DFT results

MnCoAs (No. 129), biaxially strained by +2% in the (001) plane
functional: PBEsol
length of lattice vector a: 3.655 angstrom
cell parameter along the c axis: 5.828 angstrom
mass density: 8.052 g/cm^3
mean distance to the closest neighbouring atom: 2.375 angstrom
distance from cobalt to the closest atom in its first coordination shell: 2.354 angstrom
d_max from Co to its first coordination shell: 2.656 angstrom

Li2PdIn (No. 216)
functional: PBEsol
remark: without LO-TO splitting
maximum zone-center phonon frequency (no LO-TO splitting): 382 1/cm

Fe3Ni2 (No. 123)
functional: PBE
DOS within ~0.2 eV of E_F: 0.683 states/eV per atom
near-E_F spin polarization: -37.37 %
largest on-site spin moment: 2.634 μB
measured: Fe0.6Ni0.4 (alloy, Fm-3m): ordered moment = 2.44 μB (polycrystal, for Fe, 298 K, disordered, neutron scattering)

In2PAs (No. 115)
functional: GW (G0W0@PBE)
theoretical band gap: 0.63 eV

Rb2Ca2AsSb (No. 99), (001) in-plane biaxial strain of +1.5%, no out-of-plane cell relaxation
functional: LDA
E(ε) − E(0): 2.471 meV/atom
direction-averaged in-plane stress σ_ip (positive for tension): 0.720 GPa

MgGa2S2Se2 (No. 5), biaxially strained by +0.75% in the (001) plane
functional: CHGNet 0.3.0 (machine-learned potential)
V/N: 25.0 Å³ per atom

rock-salt AgCl, strained +2.25% in shear between [110] and [001]
functional: GFN1-xTB (tight binding)
theoretical E_g^dir: 3.134 eV
measured: unstrained AgCl (Fm-3m): smallest direct gap = 5.15 eV

AgAl (No. 59), biaxially strained by +1.2% in the (010) plane
functional: PBE
d_max from Ag to its first coordination shell: 3.136 angstrom
ε_zz (z normal to the (010) plane): -1.607 %

MgCdHgSe3 (P3m1)
functional: HSE06@PBE
theoretical E_g^dir: 1.050 eV

YScIn2N4 (No. 6)
functional: PBEsol
conduction-band effective mass: 0.24 m_e

La2RuAlO6 (No. 87), biaxially strained by +0.75% in the (001) plane
functional: PBE
total magnetic moment per atom: 0.10 μB per atom

SnGe4Te5 (I4/mmm), at 2 GPa
functional: PBE
V/N: 27.3 Å³ per atom

NbWO4 (No. 65)
functional: PBE
DOS within ~0.2 eV of E_F: 0.495 states/eV per atom

Li3SeS2 (No. 123), P = 5 GPa
functional: PW91
DOS within ~0.2 eV of E_F: 0.279 states/eV per atom

hcp Ni
functional: PBEsol
Voigt-Reuss-Hill Poisson ratio ν_VRH: 0.327
v_L (polycrystal): 6.067 km s⁻¹
aggregate shear-wave velocity V_S: 3.078 km s⁻¹
θ_D from elastic constants: 470.6 K
measured: Ni (Fm-3m): longitudinal speed of sound = 5850 m/s, transverse speed of sound = 3000 m/s (298 K), Debye temperature = 390 K (295 K); Ni (fcc, Fm-3m): Poisson's ratio = 0.3 (298 K)

edgarbaileyite (Hg6Si2O7), biaxially strained by +1% in the (010) plane
functional: MACE-MPA-0 (machine-learned potential)
V/N: 18.3 Å³ per atom
measured: unstrained Hg6Si2O7 (C2/m): volume = 16.74 Å³/atom (diffraction)

BaPbZr2O6 (No. 25)
functional: HSE06@PBE
theoretical band gap: 4.94 eV

Li2TaNbO6 (C2/c)
functional: MACE-MPA-0+D3(BJ) (machine-learned potential)
formation energy: -2.72 eV atom⁻¹

half-Heusler HfNiSi, P = 8 GPa
functional: PBEsol
theoretical band gap: 0.78 eV

AlCu (No. 166), [0001] axis strained uniaxially by +2.4%
functional: PW91
DOS within ~0.2 eV of E_F: 0.306 states/eV per atom
mean Fermi velocity ⟨v_F⟩: 9.448 10⁵ m/s
E(ε) − E(0): 5.445 meV/atom
tension-positive uniaxial stress: 5.135 GPa

MnCoB2 (No. 119)
functional: PBEsol
total magnetic moment per atom: 0.35 μB per atom
measured: Co0.5Mn0.5B (alloy, Pnma): saturation moment per atom = 0.4245 μB (VSM)

InTe (Fm-3m), at 2 GPa
functional: AM05
V/N: 28.6 Å³ per atom
measured: InTe (Fm-3m) at ambient pressure: volume = 29.22 Å³/atom (diffraction)

RhH3 (No. 167)
functional: SevenNet-l3i5 (machine-learned potential)
remark: doubtful: it relaxed to a cell whose proportions differ from the given one's by over 8%
formation energy: 0.13 eV atom⁻¹

DyBi2O4F (P4/mmm)
functional: PBE
remark: doubtful
DOS within ~0.2 eV of E_F: 0.968 states/eV per atom

Nb3CP2 (No. 164)
functional: PBE
remark: doubtful: it includes the strain energy of another functional's geometry
formation energy: -0.64 eV atom⁻¹

MgZnSe2 (R-3m)
functional: PBE
conduction-band effective mass: 0.21 m_e

ScInN2 (R-3m)
functional: LDA
formation energy: -1.36 eV atom⁻¹

cubic CsPbF3 (Pm-3m)
functional: PBE+D3(BJ)
Voigt-Reuss-Hill Poisson ratio ν_VRH: 0.310
v_L (polycrystal): 3.392 km s⁻¹
aggregate shear-wave velocity V_S: 1.781 km s⁻¹
θ_D from elastic constants: 207.1 K

WTaCN (No. 6)
functional: r2SCAN
distance from tungsten to the closest atom in its first coordination shell: 2.143 angstrom
d_max from W to its first coordination shell: 2.285 angstrom

BiFe2SbO6 (No. 8), biaxially strained by -1% in the (100) plane
functional: PBE
d_max from Sb to its first coordination shell: 2.091 angstrom
ε_zz (z normal to the (100) plane): 0.264 %

B1 PbSe, biaxially strained by -2% in the (111) plane
functional: PBEsol
V/N: 29.1 Å³ per atom
measured: unstrained PbSe (Fm-3m): volume = 28.71 Å³/atom (diffraction)

rutile SnO2 (P42/mnm), -2% uniaxial strain along [001]
functional: PBEsol
length of lattice vector a: 4.809 angstrom
cell parameter along the c axis: 3.152 angstrom
mass density: 6.866 g/cm^3
mean distance to the closest neighbouring atom: 2.058 angstrom
distance from tin to the closest atom in its first coordination shell: 2.058 angstrom
d_max from Sn to its first coordination shell: 2.078 angstrom
measured: unstrained SnO2 (P42/mnm): a = 4.737, c = 3.185 Å (diffraction), density = 6.95 g/cm³ (298 K)